1. Pb₂SrO₂I₂ (C2/m): optB88-vdW theoretical energy band gap 2.45 eV
2. GaAlBaB₂O₇ (R3): LDA theoretical energy band gap 4.29 eV
3. Ti₂O (dititanium monoxide) (P4₂/mnm): HSE theoretical energy band gap 0.00 eV
4. Ga₂ZnSeSTe₂ (P1), -3% biaxial strain in the (100) plane: WC theoretical energy band gap 1.21 eV
5. InSbSeTe₂ (C2/m), on the lattice of BiSbSeTe2: HSE12s theoretical energy band gap 0.37 eV
6. Mg₃Te₂S (Cc): GGA-PBEsol theoretical energy band gap 2.22 eV
7. ZnK₂RbCsSb₂ (R3m): PBEsol+U theoretical energy band gap 0.77 eV
8. hafnium titanium sulfide (HfTi₄S₁₀) (C2/m), +1.6% biaxial strain in the (001) plane, other dimensions held: HSE theoretical energy band gap 0.98 eV
9. cadmium platinum tin oxide (CdPtSn₂O₆) (Cmmm), at 1.5 GPa: HISS (remark: doubtful) theoretical energy band gap 1.14 eV
10. 1T-palladium diselenide, at 15 GPa: HSE theoretical energy band gap 0.00 eV [experiment: PdSe2 (layered pentagonal, Pbca) at ambient pressure: band gap = 0.5 eV (optical transmission and reflection)]
11. Ga3AlPAs3 (Pmm2), +1.5% biaxial strain in the (001) plane: revM06 theoretical energy band gap 3.10 eV
12. lead germanide (PbGe₂) (Imm2), on the lattice of SnGe2: HSE theoretical energy band gap 0.00 eV
13. phenacite-type trigermanium tetranitride, at 15 GPa: r2SCAN+D3(BJ)-ATM theoretical energy band gap 3.44 eV
14. NbRuCu (P63/mmc): HISS+SOC theoretical energy band gap 0.00 eV
15. Zn₂Cd₂Se₃Te (Pm), +4.5% shear strain between [001] and [010]: M08-HX theoretical energy band gap 4.11 eV
16. cesium gold cadmium selenide (CsAuCdSe₂) (Cmme): PBEsol+D3 theoretical energy band gap 1.68 eV
17. intermetallic Pt₂AgCu₃ (P4/mmm): vdW-DF2 theoretical energy band gap 0.00 eV
18. vanadium chromium boride (VCr₃B₂) (Fmm2), +0.8% uniaxial strain along [001]: LDA theoretical energy band gap 0.00 eV
19. RuAsP (Pmn2₁), +1% biaxial strain in the (001) plane: revPBE0 theoretical energy band gap 1.66 eV [experiment: unstrained RuAsP (phase not stated): band gap = 0.8 eV]
20. CdKCl₂Br (P4/mmm): GGA-PBEsol theoretical energy band gap 1.32 eV
21. GaSiIO₆ (P312): sX-LDA theoretical energy band gap 2.10 eV
22. ScPO4 (P21/c), on the lattice of ScSbO4: mTASK theoretical energy band gap 4.04 eV [experiment: unstrained ScPO4 (I41/amd): optical gap = 7.0 eV (single crystal, excitonic)]
23. ZrGe₂C₃ (Imm2): TASK theoretical energy band gap 1.36 eV
24. RbN₃ (rubidium azide) (R3̄m): DD-PBE0 theoretical energy band gap 7.51 eV